Simulation summary

PBE gives rhombohedral K2NbO6Ta (space group No. 160) a mass density of 5.621 g/cm^3, an average distance from each atom to its closest neighbor of 2.099 Å, a lattice parameter a of 5.715 Å, a c-axis length of 14.04 Å and a mean K-site bond distance (CN = 6) of 2.826 Å.

SevenNet-0 (machine-learned potential) gives rhombohedral CIn2S (space group No. 160) a bulk modulus of 74 GPa.

SevenNet-0 (machine-learned potential) predicts that monoclinic MoTaW2 (space group No. 10) has a ΔH_f of -0.20 eV per atom.

PBE predicts that tetragonal AuInSe4Zn2 (space group No. 121) has a ΔH_f of -0.49 eV per atom.

SevenNet-0 (machine-learned potential) predicts that hexagonal MnSb has a V/N of 20.3 Å^3/atom. When it is measured, the volume is 21.57 Å³/atom (diffraction).

PBE+D3(BJ) predicts that NbW2MoSe8 (space group Pmm2) (+1.5% biaxial strain in the (010) plane) has a strain energy E_s of 5.841 meV atom⁻¹ and a direction-averaged in-plane stress σ_ip (positive for tension) of 3.122 GPa.

HSE06 gives Pb3Se2Te (space group P-3m1) a theoretical lowest direct band-gap energy E_dir of 0.985 eV.

PBE predicts that AuAg2Sb2 (space group Aea2) (remark: doubtful: it includes the strain energy of another functional's geometry) has a ΔH_f of 0.19 eV per atom.